Simulation summary

Within mBJ, Li₂PbMgAsPO₈ (P3) (remark: doubtful) is found to have a hole eff. mass (directional harmonic avg.) of 4.359 mₑ.

perovskite Ti₃AlC was studied in DFT-LDA, where its atomic volume equals 13.9 Å³/atom.

Within DFT (PBEsol), CuTaS3 (Pnma) (-1% biaxial strain in the (001) plane) is found to have an atomic volume of 18.9 Å³/atom. As measured, unstrained CuTaS3 (Pnma) has a volume of 19.80 Å³/atom (diffraction).

Within DFT (PBEsol), caesium manganese chloride (R3̄m) (remark: not the ground state) is found to have an average electron effective mass of 1.43 mₑ.

Within PW91, FeCoPt₃Ni₃ (Pmm2) is found to have a calculated electronic band gap of 0.00 eV.

InGaAlSb₃ (Imm2) was studied in DFT (PBEsol), where its ρ equals 5.188 g/cm3, its average distance from each atom to its closest neighbor equals 2.692 Å, its lattice parameter a equals 4.430 Å, its cell length b equals 4.437 Å, its unit-cell edge length c equals 18.78 Å and its average distance from the Sb site to its 4 nearest neighbors equals 2.715 Å.

cubic perovskite strontium titanium trioxide (under an applied pressure of 6 GPa) was studied in MACE-MPA-0+D3(BJ) (machine-learned potential), where its atomic volume equals 11.7 Å³/atom. As measured, SrTiO3 (Pm-3m) at ambient pressure has a volume of 11.85 Å³/atom (diffraction).

VBrCl (Cm) (+1% [100] uniaxial strain) was studied in optB88-vdW, where its maximum atom-resolved spin moment equals 2.736 Bohr magnetons.

Within r2SCAN meta-GGA, Pb3Zr2O7 (I4/mmm) (at 6 GPa) is found to have an atomic volume of 14.6 Å³/atom.

Within DFT (PBEsol), WPb₂ (P6₂22) is found to have a lattice parameter a of 5.449 Å, a unit-cell edge length c of 7.535 Å, a ρ of 15.38 g/cm3 and an average distance from each atom to its closest neighbor of 2.952 Å.

Within DFT (PBE), emplectite (CuBiS₂) (+3% [100] uniaxial strain) is found to have a hole eff. mass (directional harmonic avg.) of 2.932 mₑ, a strain energy of 3.640 meV per atom and a σ_uniaxial (tensile > 0) of 1.810 GPa.

Within PET-MAD-S 1.6 (machine-learned potential), GaY₂BP₄ (Pm) is found to have a formation enthalpy of -0.82 eV/atom.